Computed values

* In$_{4}$AlAs$_{4}$Sb in R3m: PET-MAD-S 1.6 (machine-learned potential) K$_{0}$ 54 GPa
* EuMg$_{6}$In$_{2}$ in P4/mmm: PBEsol K$_{0}$ 39 GPa
* HfV$_{2}$C$_{2}$ in R$\bar{3}$m: SevenNet-l3i5 (machine-learned potential) K$_{0}$ 172 GPa
* ZrTiMo2S8 in Cm: rVV10 K$_{0}$ 51 GPa
* In7P3As4 in R3m: PET-OMAD-S (machine-learned potential) K$_{0}$ 58 GPa
* Rb$_{3}$K$_{2}$AgBiSb in R3m: PBEsol K$_{0}$ 15 GPa
* calcium fluoride in Pnnm: PBEsol K$_{0}$ 68 GPa; vs measured: CaF2 (Fm-3m): bulk modulus = 84.5 GPa (298 K, ultrasonic pulse superposition)
* Sc$_{2}$InSb in R$\bar{3}$m: MACE-MPA-0 (machine-learned potential) K$_{0}$ 49 GPa